Within DFT (r2SCAN), FeTiSb [Pnma, No. 62] is found to have a maximum local magnetic moment of 2.23 μ_B, a saturation magnetic polarisation Js of 0.00 T, an unsigned degree of spin polarisation at EF of 0.00 % and an energy change from FM to the most stable non-FM ordering of -51 meV per magnetic atom.

Cu2MoO4 [P4/nbm] was studied in r²SCAN+U, where its magnetic moment per atom equals 0.0 Bohr magnetons per atom.

1T-NbTe2 was studied in r²SCAN+D4, where its cell volume per atom equals 28 Å^3/atom. In experiments on NbTe2 (C2/m), the volume is 26.20 Å³/atom (diffraction).

Cu3Hf(20-21) surface [P63/mmc, No. 194] was studied in DFT (r2SCAN), where its surface energy equals 1.8 J m⁻².

Within DFT (r2SCAN), Ru3Ta2La [P4/mmm, No. 123] is found to have a bulk modulus of 164 GPa.

Zr5Ge4 [P1, No. 1] was studied in DFT (r2SCAN), where its calculated electronic band gap equals 0.0 eV.

Within G0W0@r²SCAN, TaGaO4 [I41md, No. 109] (start: r²SCAN) is found to have a lowest direct r2SCAN+G0W0 bandgap of 4.45 eV and a ΔEg (direct minus fundamental, G0W0 from r²SCAN) of 0.00 eV.

CaThSb2 [P4/mmm] was studied in DFT (r2SCAN), where its magnetic moment per atom equals 0.0 Bohr magnetons per atom.

Within DFT (r2SCAN), Co2MnSb [Cmcm] is found to have a volumetric mass density of 7.93 g/cc, a decomposition energy ΔEd (compound minus competing phases) of 84 meV per atom, an atomisation energy per atom of 3.89 eV atom⁻¹ and a Fermi-level density of states of 0.74 per eV per atom.

ordered Na0.5Li0.5ScTe2 [P3m1, No. 156] was studied in hybrid DFT (HSE06), where its calculated lowest direct bandgap equals 1.09 eV and its calculated band gap including spin-orbit coupling equals 0.17 eV.

Al24SnGe4TcO48 [C2/m, No. 12] was studied in DFT (r2SCAN), where its bulk modulus equals 189 GPa.

Mg5Sc [P3m1, No. 156] was studied in DFT (r2SCAN), where its ΔEf equals 0.0 eV atom⁻¹.

ScLaO3(10-10) surface [P63/mmc, No. 194] was studied in DFT (r2SCAN), where its surface energy equals 0.8 J m⁻².

ordered Mg0.4Cd0.2Zn0.4S [C2, No. 5] was studied in HSE06 with spin-orbit coupling where it matters, averaged at 300 K, over all directions, where its ⟨mh*⟩ (HSE06) equals 1.23 mₑ.

Within hybrid DFT (HSE06), CoSc2AsI2 [P3m1] is found to have a calculated electronic band gap of 1.3 eV.

The (100) surface of AgBi2Te4 [C2/m] was studied in r²SCAN+rVV10, where its surface energy equals 0.3 J m⁻².

Within DFT (r2SCAN), Hf2AcN3 [P-3m1, No. 164] is found to have a cell volume per atom of 14 Å^3/atom.

TcHfY6Si8O28 [P1, No. 1] was studied in DFT (r2SCAN), where its calculated electronic band gap equals 1.9 eV.

Fe3Hf2Si [P63/mmc, No. 194] was studied in DFT (PBEsol), where its cell volume per atom equals 14 Å^3/atom.

cubic YHO [F-43m] was studied in DFT (r2SCAN), where its ΔEf equals -2.5 eV atom⁻¹.

Within DFT (r2SCAN), AgPt7Y6(41-50) surface [R-3, No. 148] is found to have a surface energy of 1.2 J m⁻².

Within r²SCAN+rVV10, the (121) surface of MgCdSiS4 [I-4] is found to have a surface energy of 0.6 J m⁻².

Mg4CsP3 [P4/mmm, No. 123] was studied in r²SCAN+rVV10, where its rigidity modulus equals 24 GPa and its Young's modulus equals 59 GPa.

CsPr3Ru4Ir4Si8 [P4/mmm] was studied in DFT (r2SCAN), where its cell volume per atom equals 19 Å^3/atom.

Within a learned potential, on slabs that it relaxed and DFT didn't, GaLiGe3P4 [P21/m, No. 11] is found to have an area-weighted surface energy of the Wulff shape (MLIP-relaxed slabs, no DFT relaxation) of 0.44 J m⁻², a fractional contribution of the dominant facet family to the Wulff surface area, using MLFF-relaxed rather than DFT-relaxed slabs of 44 %, a flatness of the Wulff polyhedron based on surface slabs relaxed only with a machine-learned force field of 1.64, an elongation of the Wulff construction from slabs optimized with a machine learning interatomic potential but not with DFT of 1.4 and a sphericity Ψ of the Wulff construction from slabs optimized with a machine-learned interatomic potential and not with DFT of 0.79.

Within DFT (r2SCAN), Y2SiO4Te [Pbcm, No. 57] is found to have a magnetic moment per atom of 0.0 Bohr magnetons per atom.

KLa2GaSe5 [I4/mcm] was studied in hybrid DFT (HSE06), where its ΔEf equals -1.7 eV atom⁻¹.

Within r²SCAN+rVV10, Ga6Cs3Ge7As4 [F-43m, No. 216] is found to have a rigidity modulus of 40 GPa and a Young's modulus of 95 GPa.

Within r²SCAN+rVV10, Hg3Na16Te8 [R-3m, No. 166] is found to have a ΔEf of -1.0 eV atom⁻¹.

Within DFT (r2SCAN), Mg4CaO5 [C2/m, No. 12] is found to have a magnetic moment per atom of 0.0 Bohr magnetons per atom.

Rh2HfSn [I4/mmm] was studied in DFT (r2SCAN), where its volumetric mass density equals 12.52 g/cc, its atomisation energy per atom equals 5.96 eV atom⁻¹ and its Fermi-level density of states equals 0.296 per eV per atom.

Within hybrid DFT (HSE06), ordered K2PdGe0.5Si4.5S12 [P4/n, No. 85] is found to have a calculated lowest direct bandgap of 2.72 eV.